* Cu5NaS3 (space group P6_322, No. 182): DFT (PBE) heat of formation -0.36 eV atom⁻¹
* NaH2BS3O12 (space group P1, No. 1): r2SCAN+rVV10 ρ 2.46 g/cm3, decomposition energy (negative if stable) 19 meV per atom, cohesive energy (E_coh) 4.50 eV atom⁻¹
* CdPbTl2Te4 (space group I-42m, No. 121): HSEsol V/N 32.0 Å³ per atom
* half-Heusler RhZrSb: DFT (r2SCAN) heat of formation -1.13 eV atom⁻¹
* CsCoO2 (space group C2/c): DFT (r2SCAN) max. atomic moment 2.56 μ_B, magnetic polarization J 0.00 T, energy advantage of parallel spin alignment over the best alternative arrangement -190 meV per magnetic atom; vs experimental value: CsCoO2 (Cmce): ordered moment 2.628 μB (for Co, 300 K, neutron powder diffraction)
* InAgZr2 (space group I4/mmm, No. 139): DFT (r2SCAN) (remark: the magnetic order is undecided) max. atomic moment 0.47 μ_B, magnetic polarization J 0.00 T, magnitude of the spin polarization at the Fermi level 0.0 %, energy advantage of parallel spin alignment over the best alternative arrangement -1 meV per magnetic atom
* RbCaAlF6 (space group F-43m): DFT (r2SCAN) net magnetization 0.00 μB per atom
* Fe4Rb2O7 (space group P-31m, No. 162): r2SCAN+U ρ 5.04 g/cm3, decomposition energy (negative if stable) 17 meV per atom
* cubic FeSrO3: r2SCAN+U max. atomic moment 3.50 μ_B, magnetic polarization J 0.82 T, magnitude of the spin polarization at the Fermi level 97 %, energy advantage of parallel spin alignment over the best alternative arrangement 28 meV per magnetic atom; vs experimental value: ordered moment 2.96 μB (for Fe, at 2 K, by neutron diffraction, on a single crystal), saturation moment per atom 0.7 μB (in a saturating field, 4 K, pulsed-field magnetization along [111])
* Ir2Mo3Hf3 (space group R32, No. 155): DFT (r2SCAN) net magnetization 0.00 μB per atom
* YSr2KSe4 (space group Cmmm, No. 65): r2SCAN+rVV10 computed minimum direct band gap 2.41 eV
* CsLiN2H4 (space group P6_222, No. 180): DFT (r2SCAN) net magnetization 0.00 μB per atom
* ZrNbSn (space group P63/mmc): DFT (r2SCAN) net magnetization 0.00 μB per atom
* Be2Rh3Si (space group P-3m1, No. 164): DFT (r2SCAN) V/N 11.2 Å³ per atom
* MnSiN2 (space group Pna2_1, No. 33), transition: Néel: r2SCAN linear response Weiss temperature from linear-response exchange parameters -1094 K, linear-response magnon bandwidth W 99 meV, linear-response magnon speed 32.6 km s⁻¹
* alpha-PtO2 (space group P-3m1, No. 164): vdW-DF3-opt2 net magnetization 0.00 μB per atom
* NaSb3F10 (space group Cm): r2SCAN+D3 V/N 16.2 Å³ per atom; vs experimental value: NaSb3F10 (P63): volume 16.14 Å³/atom (diffraction)
* Bi2MnSr2 (space group P-6m2, No. 187): DFT (r2SCAN) computed band gap 0.00 eV
* CdLi2As2 (space group P6_3mc, No. 186): r2SCAN+rVV10 ρ 4.46 g/cm3, decomposition energy (negative if stable) 139 meV per atom, cohesive energy (E_coh) 2.57 eV atom⁻¹, Fermi-level density of states 0.21 per eV per atom
* Mn2Na3O5 (space group P-1, No. 2): r2SCAN+U (remark: the magnetic order is undecided) net magnetization 0.70 μB per atom
* ScF3 (space group I-4, No. 82): DFT (r2SCAN) shear modulus 31 GPa, tensile modulus 85 GPa
* PrSeS (space group P2_1/c, No. 14): DFT (PBEsol) (remark: 4f levels left out) computed minimum direct band gap 0.55 eV
* TiMnH4 (space group R-3m): DFT (r2SCAN) V/N 7.2 Å³ per atom
* ordered Cs0.6Li0.4F (space group Amm2, No. 38): DFT (r2SCAN) computed minimum direct band gap 5.46 eV
* Pt5C2O2Cl10 (space group P-1): r2SCAN+D4 net magnetization 0.00 μB per atom
* LiAlO2 (space group Pna21): hybrid DFT (HSE06) computed minimum direct band gap 7.10 eV, ρ 2.72 g/cm3, decomposition energy (negative if stable) -83 meV per atom; vs experimental value: density 2.685 g/cm³ (β, orthorhombic)
* Co3Li2F12 (space group P1, No. 1): r2SCAN+U heat of formation -2.26 eV atom⁻¹
* HgSc(CO3)2 (space group R-3): DFT (r2SCAN) max. atomic moment 0.32 μ_B, magnetic polarization J 0.00 T, energy advantage of parallel spin alignment over the best alternative arrangement -31 meV per magnetic atom
* FeGdSi (space group P4/nmm, No. 129): DFT (PBE) net magnetization 0.00 μB per atom; vs experimental value: saturation moment per atom 2.37 μB (PbFCl type)
* Ac2Pm2AsS2F2 (space group R-3m, No. 166): r2SCAN+rVV10 (remark: 4f moments left out) max. atomic moment 0.03 μ_B, magnetic polarization J 0.04 T, magnitude of the spin polarization at the Fermi level 44 %, energy advantage of parallel spin alignment over the best alternative arrangement 7 meV per magnetic atom
* CuAgCs2O2 (space group C2/m, No. 12): r2SCANh heat of formation -0.95 eV atom⁻¹
* MnAl5(PO4)6 (space group F222): DFT (r2SCAN) V/N 23.9 Å³ per atom